First-principles data

Within HSE03, the (112̄0) ordered MgCl₁.₅Br₀.₅ surface in P6̄m2 (film thickness 8.6 Å) is found to have a computed minimum direct energy gap of 4.159 eV.
the (001) ClNa surface (film thickness 8.4 Å) was studied in SCAN, where its computed minimum direct energy gap equals 5.892 eV. Experiment gives bulk ClNa (Fm-3m) a band gap of 8.5 eV.
CCsNS in Pnma was studied in HSE06@PBE, where its computed minimum direct energy gap equals 5.516 eV.
Within HSE06@PBE, the (100) ordered GaP₀.₈As₀.₂ surface in Imm2 (film thickness 3.9 Å) is found to have a computed minimum direct energy gap of 2.538 eV. In the lab, GaP0.8As0.2 (alloy, F-43m) shows a smallest direct gap of 2.44 eV (polycrystal, 1e+17 carriers per cm³, 300 K, electroreflectance).
A 2D form of α-GeSe in Pnma (N = 2 layers) was studied in DFT-HSE06, where its computed minimum direct energy gap equals 1.489 eV. Measurements on GeSe (Pnma) find a smallest direct gap of 1.52 eV (nanostructure, 4 layers, diffuse reflectance).
Within DFT-PBE, the (010) HfO₄Si surface in Cmmm (film thickness 6.6 Å) is found to have a computed minimum direct energy gap of 2.195 eV.
Within revTPSS, O₂Si in P2₁ is found to have a computed minimum direct energy gap of 5.982 eV. In the lab, O2Si (P42/mnm) shows an optical gap of 8.75 eV (single crystal, 290 K, optical absorption threshold).
Within HSE03, AsLi₃ in Fm3̄m is found to have a computed minimum direct energy gap of 2.905 eV.
SnGeSeTe in R3m was studied in DFT-PBE, where its computed minimum direct energy gap equals 0.414 eV.
Within DFT (LDA), the (010) surface of α-ScHO2 in Pnma (6.5 Å film) is found to have a computed minimum direct energy gap of 4.179 eV.
Within DFT (LDA), SnO2 in P3121 is found to have a computed minimum direct energy gap of 2.058 eV. Experiment gives SnO2 (rutile, P42/mnm) a band gap of 3.5 eV.
Within DFT (LDA), the (100) AlO₄Ta surface in C2/m (film thickness 5.8 Å) is found to have a computed minimum direct energy gap of 4.338 eV.